Computed values

Formula; Symmetry; Case; Theory; Remark; Result; measured
half-Heusler DyNiSb; -; -; r2SCAN+D4; -; energy of formation -1.0 eV/atom; -
rutile SnO2; P4_2/mnm, #136; -; AM05; -; "lattice constant a 4.776 Å; lattice constant c 3.207 Å"; a = 4.74, c = 3.187 Å (powder, room-temperature XRD)
H4B2O4; P2_1/c, #14; -; RPBE; it relaxed far from the starting structure; volume 14 Å³/atom; volume 8.98 Å³/atom (273 K, diffraction)
cubic perovskite TlMnCl3; Pm-3m; -; PBE+D3; D3 may have made this false; spin moment of Mn 4.26 μB; TlMnCl3 (phase not stated): ordered moment 4.7 μB (for Mn, 77 K)
NaYbS2; R-3m; -; r2SCANh; in its own antiferromagnetic order; net moment 0.0 μB/atom; saturation moment per atom 0.4 μB (in a saturating field, in the basal plane, high-field magnetization)
trirutile NiTa2O6; -; -; r2SCAN0; in its own antiferromagnetic order; net moment 0.0 μB/atom; -
tetragonal scheelite BiVO4; I41/a; -; r2SCAN+D4; -; volume 13 Å³/atom; BiVO4 (Pbcn): volume 13.44 Å³/atom (diffraction)
Fe2B2O5; P-1; on the r2SCAN+U structure; LC-ωPBE; -; calculated least direct gap 9.63 eV; band gap 3.6 eV (absorption edge from diffuse reflectance)
LuNiC2; Amm2, #38; -; PBE0; -; energy of formation -0.4 eV/atom; -
CsYZnSe3; Cmcm, #63; -; HSEsol; -; calculated least direct gap 3.05 eV; optical gap 2.41 eV (orthorhombic, (010) face)
sylvanite (AgAuTe4); -; -; r2SCAN+rVV10, harmonic; without LO-TO splitting; top optical phonon 172 cm-1; highest zone-centre phonon 158 cm⁻¹ (300 K, polarized Raman)
Zr2Ga; I4/mcm, #140; -; MS2; -; volume 20 Å³/atom; volume 20.39 Å³/atom (diffraction)
Th3P4-type La3Se4; -; -; RPBE; -; volume 28 Å³/atom; volume 26.56 Å³/atom (diffraction)
Ba2InSbSe5; Cmc2_1, #36; -; DFT-PBEsol; -; "lattice constant a 4.278 Å; lattice constant b 18.879 Å; lattice constant c 13.004 Å"; a = 4.305, b = 18.968, c = 13.034 Å (153 K, X-ray diffraction, on the paper's own axes)
bixbyite Sc2O3; -; -; DFT (r2SCAN); -; energy of formation -3.9 eV/atom; formation enthalpy -1908.7 kJ/mol, or -3.9565 eV/atom (298 K)
ε-Cu3Sn; Cmcm, #63; -; DFT (LDA); -; energy of formation 0.0 eV/atom; Cu3Sn (ε): formation enthalpy -31 kJ/mol (298 K)
Be; P6_3/mmc, #194; -; BEEF-vdW; -; bulk modulus 125 GPa; bulk modulus 113.4 GPa (300 K, Rydberg-Vinet fit, updated ruby pressure scale, diamond anvil cell XRD)
TiOBr; Pmmn, #59; r2SCAN+U+rVV10 relaxed structure; G0W0 from r2SCAN with spin-orbit coupling; -; calculated band gap 1.6 eV; band gap 2.0 eV (single crystal, transmittance edge)
CsMnBr3; P6_3/mmc, #194; -; BEEF-vdW; in its own antiferromagnetic order; net moment 0.0 μB/atom; -
C14 Laves phase NbFe2; -; -; hybrid DFT (HSE06); -; net moment 1.7 μB/atom; -
Mg2GeSe4; Pnma; -; OFR2; -; volume 23 Å³/atom; -
α-V2O5; -; -; B3LYP; -; "lattice constant a 3.569 Å; lattice constant b 11.388 Å; lattice constant c 5.048 Å"; a = 3.564, b = 11.512, c = 4.368 Å (292 K, diffraction, on the paper's own axes)
iridarsenite (IrAs2); -; -; optB88-vdW; -; energy of formation -0.5 eV/atom; -
B20 RuGe; P213; -; OFR2; -; calculated least direct gap 0.27 eV; band gap 0.15 eV (B20 cubic, ceramic, electrical resistivity)